{"compound": "TaCrB2", "space_group": "Amm2", "method": "r²SCAN", "unscreened plasma frequency [eV]": 4.89, "RMS Fermi velocity [×10⁵ m/s]": 4.08, "figure of merit ρ0λ [×10⁻¹⁶ Ω m²]": 9.29, "minimum plasma frequency [eV]": 4.27, "maximum Drude plasma frequency [eV]": 5.34, "resistivity × MFP along the best axis [×10⁻¹⁶ Ω m²]": 7.71}
{"compound": "FeAuSb4", "space_group": "P21/c", "method": "r²SCAN", "per-atom electron population of the occupied Fe(3d) states": 6.8, "centroid of the occupied Fe 3d PDOS (EF = 0) [eV]": -2.28, "per-atom electron population of the occupied Au(5d) states": 9.5, "centroid of the occupied Au 5d PDOS (EF = 0) [eV]": -5.31, "per-atom electron population of the occupied Sb(5s) states": 1.8, "centroid of the occupied Sb 5s PDOS (EF = 0) [eV]": -9.29}
{"compound": "Sr4MnSn3O12", "space_group": "Im-3m", "method": "r2SCAN+U", "ρ_calc [g/cm^3]": 6.20}
{"compound": "BaF", "space_group": "R-3m", "method": "r²SCAN", "unscreened free-electron (Drude) plasma energy [eV]": 1.73, "lowest unscreened intraband plasma energy over electric-field directions [eV]": 1.65, "lowest plasmon energy ħω_pl [eV]": 3.06, "energy width of the transparent range above the plasmon [eV]": 0.00, "Q_LSP (−ε′/ε″) at 633 nm": 0.62, "absorptance averaged over the solar spectrum in the opaque limit [%]": 52}
{"compound": "ErIrGe", "space_group": "Pnma", "method": "r²SCAN", "imaginary part of the interband dielectric function at 0.5 eV": 25, "imaginary part of the interband dielectric function at 0.75 eV": 23, "imaginary part of the interband dielectric function at 1 eV": 22, "imaginary part of the interband dielectric function at 1.25 eV": 22, "imaginary part of the interband dielectric function at 1.5 eV": 20, "imaginary part of the interband dielectric function at 2 eV": 13}
{"compound": "CuIrF6", "space_group": "C2/c", "method": "r2SCAN+U", "average atomic basin volume of copper from Bader analysis [Å^3]": 8.9, "average atomic basin volume of iridium from Bader analysis [Å^3]": 11.9, "average atomic basin volume of fluorine from Bader analysis [Å^3]": 12.7}
{"compound": "BaMg2As2", "space_group": "Pnma", "method": "r2SCAN with spin–orbit coupling", "VB spin splitting [meV]": 0.00, "valence-band spin-splitting strength αv [eV Å]": 0.00, "conduction-electron spin splitting [meV]": 0.00, "conduction-band spin-splitting constant α [eV Å]": 0.00}
{"compound": "ScNiB4", "space_group": "Pbam", "method": "r²SCAN", "PDOS(EF) of scandium 3d orbitals per eV per atom of Sc": 0.39, "PDOS(EF) of nickel 3d orbitals per eV per atom of Ni": 0.65, "PDOS(EF) of boron 2p orbitals per eV per atom of B": 0.16}
{"compound": "HfP2S6", "space_group": "R3", "method": "r2SCAN+rVV10", "average atomic basin volume of hafnium from Bader analysis [Å^3]": 12.7, "average atomic basin volume of phosphorus from Bader analysis [Å^3]": 10.9, "average atomic basin volume of sulfur from Bader analysis [Å^3]": 29.1}
{"compound": "Na2LiMnF6", "space_group": "P21/c", "method": "r2SCAN+U", "E_f [eV atom⁻¹]": -2.98}
{"compound": "KPdAlF6", "space_group": "P312", "method": "r²SCAN", "E_hull [meV/atom]": 29, "crystal binding energy relative to isolated atoms [eV atom⁻¹]": 4.41, "ρ_calc [g/cm^3]": 3.42}
{"compound": "Mn2WAl", "space_group": "Fm-3m", "method": "r²SCAN", "remark": "metallic, and in good metals electrons carry most of the heat", "Pugh's ductility index (B/G)": 1.87, "longitudinal wave velocity [km s⁻¹]": 5.24, "transverse wave speed cT [km s⁻¹]": 2.93, "average sound velocity [km s⁻¹]": 3.26, "θD [K]": 400, "minimum lattice thermal conductivity [W/(m·K)]": 1.0}
{"compound": "BaPd2SnSe4", "space_group": "I-42m", "method": "r2SCAN+rVV10", "average imaginary part of the interband relative permittivity (800–2500 nm)": 15}
{"compound": "Y2GeSi2", "space_group": "Immm", "method": "r²SCAN", "electric field gradient (EFG) Vzz at yttrium nuclei [×10²¹ V/m²]": 2.30, "yttrium electric field gradient (EFG) asymmetry parameter": 0.64, "electric field gradient (EFG) Vzz at germanium nuclei [×10²¹ V/m²]": -16.3, "germanium electric field gradient (EFG) asymmetry parameter": 0.75, "absolute value of eQV_zz/h at the germanium nucleus [MHz]": 77.3, "position of the highest-frequency peak in the germanium NQR spectrum [MHz]": 12.3}
{"compound": "Zr2IrGa3", "space_group": "P63/mmc", "method": "r²SCAN", "elastic stiffness constant C11 [GPa]": 241, "elastic stiffness constant C12 [GPa]": 102, "elastic stiffness constant C13 [GPa]": 105, "elastic stiffness constant C33 [GPa]": 287, "elastic stiffness constant C44 [GPa]": 103}
{"compound": "In4SbAs3", "space_group": "P-43m", "method": "r2SCAN+rVV10", "arsenic electric field gradient (EFG) asymmetry parameter": 0.00, "absolute value of eQV_zz/h at the arsenic nucleus [MHz]": 22.8, "position of the highest-frequency peak in the arsenic NQR spectrum [MHz]": 11.4}
{"compound": "CrTi2V3(PO4)6", "space_group": "P1", "method": "r2SCAN+U", "density of states effective mass for electrons [m₀]": 15, "effective density of states at the conduction band edge at 300 K [cm⁻³]": 1.4e+21, "E(next same-spin CB) − E(lowest CB) [eV]": 0.04, "separation between Ec↑ and Ec↓ [eV]": 0.08, "hole mass [m₀]": 44, "effective hole mass for density of states calculations [m₀]": 12}
{"compound": "KCd13", "space_group": "Fm-3c", "method": "r²SCAN", "modulus of rigidity [GPa]": 30.3, "modulus of elasticity in tension [GPa]": 75.5, "ν": 0.25, "ρ_calc [g/cm^3]": 7.51, "bulk modulus [GPa]": 49.8, "universal anisotropy index A^U": 0.12}
{"compound": "Zr5Mo", "space_group": "C2/m", "method": "r²SCAN", "elastic stiffness constant C46 [GPa]": -8.5}
{"compound": "scandium niobate", "space_group": "I41/a", "method": "r²SCAN", "remark": "elastically unstable", "elastic stiffness constant C11 [GPa]": 345, "elastic stiffness constant C12 [GPa]": 141, "elastic stiffness constant C13 [GPa]": 74.7, "elastic stiffness constant C33 [GPa]": 247, "elastic stiffness constant C44 [GPa]": 20.3, "elastic stiffness constant C66 [GPa]": -5.4}
{"compound": "Sr2NiWO6", "space_group": "I4/m", "method": "HSE", "maximum absolute site-projected moment within Ni spheres [μB]": 1.73, "experiment": "ordered moment 1.9 μB (for Ni, give or take 0.2, at 1.5 K, by neutron diffraction, on a powder)"}
{"compound": "CaLaMn2O6", "space_group": "P21/m", "method": "r2SCAN+U", "calculated band gap of the insulating spin channel [eV]": 3.40}
{"compound": "CsMgScTe3", "space_group": "Cmcm", "method": "r2SCAN+rVV10", "per-atom electron population of the occupied Te(5p) states": 5.0, "occupied Te 5p band center relative to the valence band maximum [eV]": -1.85}
{"compound": "Al2Mo3O12", "space_group": "Pbcn", "method": "r²SCAN", "per-atom electron population of the occupied Al(3p) states": 0.6, "occupied Al 3p band center relative to the valence band maximum [eV]": -4.35, "per-atom electron population of the occupied Mo(4d) states": 3.4, "occupied Mo 4d band center relative to the valence band maximum [eV]": -3.84, "per-atom electron population of the occupied O(2p) states": 4.8, "occupied O 2p band center relative to the valence band maximum [eV]": -2.19}